Computed values

Mn2(PO4)F [C2/c], (101) surface
functional: r²SCAN+U
surface energy per unit area: 0.80 J/m²

ZnGaAsTe [R3m]
functional: HSE06+D3
calculated direct gap Eg^dir: 0.90 eV
calculated E_gap with SO coupling: 0.64 eV
theoretical density: 5.69 g cm⁻³
formation energy ΔEcp relative to the most competing phases: 58 meV per atom

AlN [F-43m]
functional: r²SCAN+rVV10
average volume per atom: 10.4 Å^3/atom
observed: AlN (P63mc): volume 10.43 Å³/atom (diffraction)

GdBiTe3 [R3m]
functional: r²SCAN+rVV10
calculated E_gap: 1.24 eV

ternary skutterudite Rh2Ge3S3 [R-3]
functional: strained cells' stresses (r²SCAN)
P-wave modulus (AMSET input): 224 GPa

Ba3Y4O9 [R3], (11-26) surface
functional: r2SCAN
surface energy per unit area: 1.09 J/m²

SrTm2O4 [Pnma]
functional: r2SCAN
remark: 4f levels left out
calculated E_gap: 4.38 eV

MnGa4O8 [C2/m]
functional: r2SCAN
G: 80 GPa
modulus of elasticity in tension: 207 GPa

NaGaTe2 [I4/mcm]
functional: r²SCAN+rVV10 with the gap of HSE06, with independent particles
maximum principal long-wavelength index of refraction: 3.11
single-oscillator energy E0: 4.1 eV

ordered Sc0.125Al0.875N [Cm]
functional: HSE06
average volume per atom: 10.8 Å^3/atom

Na2CuO2 [Cmc2_1]
functional: r2SCAN
average volume per atom: 12.1 Å^3/atom

PbY2Te4 [C2/m]
functional: r²SCAN+rVV10
average volume per atom: 36.0 Å^3/atom

Fe3Si (triiron silicide) [P4/mmm]
functional: r2SCAN
theoretical density: 7.07 g cm⁻³
formation energy ΔEcp relative to the most competing phases: 78 meV per atom
atomization energy per atom: 4.81 eV per atom
density of states at the Fermi level: 0.49 per eV per atom
observed: Fe3Si (Fm-3m): density 7.24 g/cm³ (X-ray)

CaScIn [P6_3/mmc]
functional: r2SCAN
average volume per atom: 26.6 Å^3/atom

Sc4Rh7As6 [Im-3m]
functional: r2SCAN
middle principal plasma frequency normalised by the highest: 1
fraction of incident solar radiation absorbed by a flat surface: 48 %
daylight transmittance at a film thickness of 10 nm: 21 %
localised surface plasmon Q factor (−ε1/ε2) for 300 nm light: 0.207
R(300 nm): 54 %
reflectance contrast between polarisations at 300 nm: 0 points

RuB2 (ruthenium diboride) [Pmmn]
functional: r2SCAN
incompressibility: 297 GPa
observed: bulk modulus 281 GPa (X-ray diffraction under pressure)

CsCl3 [Pnma]
functional: HSE06
formation energy from the elements: -1.10 eV per atom

Sr3Al2O6 (tristrontium aluminate) [I4/mmm]
functional: HSE06
formation energy from the elements: -2.98 eV per atom
observed: Sr3Al2O6 (Pa-3): formation enthalpy -3544.7 kJ/mol (298 K)

1T-palladium diselenide
functional: r²SCAN, for the best-conducting or the mean polarisation
lowest plasmon energy (best-conducting or mean polarization): 5.55 eV

V5GaC2(10-10) slab [P6_3/mmc]
functional: r²SCAN+rVV10
work function: 4.41 eV

BaSb8(100) slab [P-1]
functional: r2SCAN
surface energy per unit area: 0.35 J/m²

CrAl3 [I4/mmm]
functional: r2SCAN
formation energy from the elements: -0.20 eV per atom
observed: CrAl3 (phase not stated): formation enthalpy -12 kcal/mol (298 K)

orthorhombic SrSnO3 [Pnma]
functional: an optimally tuned hybrid (PBE-based)
SR exact-exchange weight from optimal tuning: 25.1 %
Wannier spread Ω of the orbital used for tuning: 1.14 Å²

Ir2InGa2 [P4/nmm]
functional: r2SCAN
average volume per atom: 17.1 Å^3/atom